DFT results

Formula & Symmetry & Case & Theory & Remark & Result & measured \\
\hline
WMoRuB2 & Cmmm & - & PBEsol & - & density ρ 12.24 g/cm^3; average nearest-neighbor distance ⟨d$_{NN}$⟩ 2.160 angstrom; length of lattice vector a 8.350 angstrom; cell length b 8.362 angstrom; c-axis lattice parameter 3.128 angstrom; mean distance between the ruthenium site and the 4 closest atoms 2.382 angstrom & - \\
Cu$_3$Ni & No. 221 & - & PET-OMat-S (machine-learned potential) & - & isotropic shear modulus μ (Hill approximation) 58.62 GPa; modulus of elasticity (Hill average) 156.4 GPa; second-order elastic constant C$_{11}$ 196.6 GPa; second-order elastic constant C$_{12}$ 137.6 GPa; second-order elastic constant C$_{44}$ 92.56 GPa; isotropic Poisson ratio (VRH) 0.334 & - \\
RuCoSnAl & P4mm & -1% biaxial strain in the (001) plane & r2SCAN & - & density of states within about 0.2 eV of the Fermi energy 0.313 states/eV per atom; spin polarisation of the electronic states near the Fermi level 29.96 %; largest on-site spin moment 0.849 μ_B & - \\
Cu$_3$Mg$_2$CdSb$_4$ & No. 111 & - & LDA+SOC & - & density of states within about 0.2 eV of the Fermi energy 0.400 states/eV per atom & - \\
WSe3 & P4/nmm & - & BLYP & doubtful & density of states within about 0.2 eV of the Fermi energy 0.314 states/eV per atom & - \\
Pb$_2$ZrNbO$_6$ & No. 99 & - & SevenNet-l3i5 (machine-learned potential) & without LO-TO splitting & highest Γ-point phonon frequency 633 cm^-1 & - \\
InB$_2$Sb$_3$ & No. 187 & - & PBE+D3(BJ) & - & mean atomic volume 22.7 A^3/atom & - \\
IrCo & Pm & -2% biaxial strain in the (010) plane & PBE & - & mean atomic volume 12.6 A^3/atom & - \\
hexagonal Laves phase HfAl$_2$ & - & under biaxial strain of -1.6% in the (0001) plane & PBEsol & - & density of states within about 0.4 eV of the Fermi energy 0.333 states/eV per atom; elastic strain energy 8.295 meV per atom; direction-averaged in-plane stress σ$_{ip}$ (positive for tension) -5.002 GPa & - \\
MoReS$_2$Se$_2$ & No. 8 & under biaxial strain of +3% in the (100) plane & PBE+D3(BJ) & - & mean atomic volume 18.9 A^3/atom & - \\
Ti3V2S2Se8 & P3m1 & - & PBE+D3(BJ) & - & density of states within about 0.4 eV of the Fermi energy 0.463 states/eV per atom; spin polarisation of the electronic states near the Fermi level 23.11 %; largest on-site spin moment 1.005 μ_B & - \\
Fe$_2$Co$_3$Ni$_3$ & No. 99 & under biaxial strain of +3% in the (110) plane & EAM (force field) & - & mean atomic volume 11.6 A^3/atom & - \\
HfVNb$_2$N$_4$ & No. 10 & - & LDA & - & ΔH$_f$ -1.59 eV per atom & - \\
SiNb$_2$N$_3$ & No. 164 & under biaxial strain of -3.6% in the (0001) plane & PBE & - & length of lattice vector a 2.757 angstrom; c-axis lattice parameter 16.91 angstrom; density ρ 7.634 g/cm^3; average nearest-neighbor distance ⟨d$_{NN}$⟩ 2.039 angstrom; minimum first-shell distance around N 1.882 angstrom; longest center-to-vertex distance in the N coordination polyhedron 2.195 angstrom & - \\
HfMoN$_2$ & No. 187 & under biaxial strain of +0.8% in the (10$\bar{1}$0) plane & PBEsol & - & density of states within about 0.2 eV of the Fermi energy 0.277 states/eV per atom; Fermi velocity averaged over the Fermi surface 2.417 10⁵ m/s; elastic strain energy 2.617 meV per atom; direction-averaged in-plane stress σ$_{ip}$ (positive for tension) 5.077 GPa & - \\
KLaHf$_2$O$_6$ & No. 225 & - & AM05 & - & calculated band gap 2.67 eV & - \\
RhIn$_3$ & No. 136 & - & SevenNet-0 (machine-learned potential) & - & ΔH$_f$ -0.32 eV per atom & - \\
insizwaite (platinum dibismuthide) & - & - & r2SCAN & - & density of states within about 0.4 eV of the Fermi energy 0.314 states/eV per atom & - \\
SrPbTi$_2$O$_6$ & No. 123 & P = 12 GPa & PET-OMAD-S (machine-learned potential) & - & mean atomic volume 11.2 A^3/atom & - \\
TaGeSi & No. 153 & - & r2SCAN & - & density of states within about 0.2 eV of the Fermi energy 0.326 states/eV per atom & - \\
In$_3$P$_2$As & No. 119 & - & PBE & - & ΔH$_f$ -0.24 eV per atom & - \\
Ti$_4$CoNi$_3$Si$_4$ & No. 6 & +2% (001) biaxial strain, out-of-plane dimension fixed & SCAN & - & density of states within about 0.4 eV of the Fermi energy 0.606 states/eV per atom & - \\
TlGaBi$_2$ & No. 123 & cell parameters taken from TlInBi$_2$ & PBE & - & average nearest-neighbor distance ⟨d$_{NN}$⟩ 3.467 angstrom; mean distance between the gallium site and the 12 closest atoms 3.538 angstrom & - \\
rock-salt VN & Fm-3m & - & PBE & - & density of states within about 0.2 eV of the Fermi energy 0.844 states/eV per atom; Fermi velocity averaged over the Fermi surface 4.311 10⁵ m/s & - \\
AlInO3 & R3c & - & PBEsol & - & CBM effective mass 0.28 m_0 & - \\
cubic zirconium oxide & No. 225 & - & LDA (VWN) & - & hole conductivity effective mass (directional harmonic mean) 0.716 m_0 & - \\
NbMoN$_2$ & No. 187 & - & PBE & - & softest optical mode frequency at q = 0 (negative if unstable) 136.5 cm^-1 & - \\
SbNi$_2$AlO$_6$ & No. 146 & under biaxial strain of -1% in the (0001) plane & PBE & - & length of lattice vector a 5.045 angstrom; c-axis lattice parameter 13.79 angstrom; density ρ 5.936 g/cm^3; average nearest-neighbor distance ⟨d$_{NN}$⟩ 1.962 angstrom; minimum first-shell distance around O 1.894 angstrom; longest center-to-vertex distance in the O coordination polyhedron 2.101 angstrom & - \\
gallium antimonide & No. 107 & P = 1.5 GPa & rVV10 & without LO-TO splitting & highest Γ-point phonon frequency 175 cm^-1 & GaSb (F-43m): highest zone-centre phonon = 226 cm⁻¹ (by Raman scattering, on a bulk sample) \\
Li$_2$MgIn & No. 225 & - & PBEsol & - & density of states within about 0.2 eV of the Fermi energy 0.303 states/eV per atom; Fermi velocity averaged over the Fermi surface 10.09 10⁵ m/s & - \\
ordered Zr$_{0.5}$Ti$_{0.5}$O$_2$ & No. 115 & - & r2SCAN & - & mean atomic volume 10.6 A^3/atom & - \\
potassium hexafluorogallate & No. 225 & - & PBEsol & - & CBM effective mass 0.56 m_0 & - \\